DFT results

AuF$_3$ (R-3m) / HSE06 / volume 17.7 Å³ per atom
Au$_2$In$_2$BiSb (P-4m2), biaxially strained by +3% in the (001) plane / r2SCAN / volume 26.4 Å³ per atom
PbO$_2$ (I4$_1$/amd), biaxially strained by +3% in the (100) plane / PBEsol / volume 16.7 Å³ per atom; vs observed: unstrained PbO2 (P42/mnm): volume = 13.87 Å³/atom (diffraction)
ordered Ga$_{0.25}$Al$_{0.75}$N (P-43m), biaxially strained by -1.5% in the (111) plane / r2SCAN-L / volume 10.4 Å³ per atom
Sr2Mg2HfScPt4 (C222) / optPBE-vdW / volume 22.9 Å³ per atom
Ti$_2$SiC (P4/mmm), uniaxial strain ∥ [100]: +0.5% / HSE06 / volume 13.1 Å³ per atom
wurtzite CdS (P63mc), +3% uniaxial strain along [0001] / PBEsol / volume 25.0 Å³ per atom; vs observed: unstrained CdS (P63mc): volume = 25.12 Å³/atom (diffraction)
AgCu2SbTe4 (I-42m), -0.75% biaxial strain in the (110) plane / PBEsol / volume 28.4 Å³ per atom
Ru$_2$PtAl$_3$ (Cmmm) / PET-OMat-S (machine-learned potential) / volume 13.8 Å³ per atom
BaNi$_2$Ge$_2$ (Fmmm) / r2SCAN / volume 20.3 Å³ per atom
Co$_3$CuAl$_2$ (P4mm), biaxially strained by +3% in the (001) plane / r2SCAN / volume 11.9 Å³ per atom
GaBr$_2$I (P-1) / PET-MAD-S 1.6+D3(BJ) (machine-learned potential) / volume 35.0 Å³ per atom
Mo2TaNbC4 (Pmm2) / HSE06 / volume 10.6 Å³ per atom
Au$_3$AgZn$_4$ (R-3m) / r2SCAN / volume 15.6 Å³ per atom
wolframite-type InVO$_4$ / MACE-MPA-0 (machine-learned potential) / volume 11.5 Å³ per atom; vs observed: InVO4 (Cmcm): volume = 13.53 Å³/atom (diffraction)
AgTi$_5$ (P-6m2) / PET-MAD-S 1.6 (machine-learned potential) / volume 17.3 Å³ per atom
ordered Sn$_{0.25}$Si$_{0.25}$Ge$_{0.5}$ (R3m), biaxially strained by -3% in the (0001) plane / r2SCAN / volume 23.7 Å³ per atom
Mg4SnGeO8 (F-43m) / HSE06 / volume 10.6 Å³ per atom
RhBr$_3$ (C2/m), pressurized to 2 GPa / rVV10 / volume 24.9 Å³ per atom
TiV3 (Fm-3m) / r2SCAN+SOC / volume 14.1 Å³ per atom
Sc$_8$S$_5$O$_7$ (C2) / PBEsol / volume 15.8 Å³ per atom
Rb$_4$CdP$_2$ (R-3m) / PET-MAD-S 1.6 (machine-learned potential) / volume 40.5 Å³ per atom
MgSn2S3 (P-3m1) / r2SCAN / volume 22.4 Å³ per atom
ZnCd4S2Te3 (R3m) / r2SCAN / volume 29.8 Å³ per atom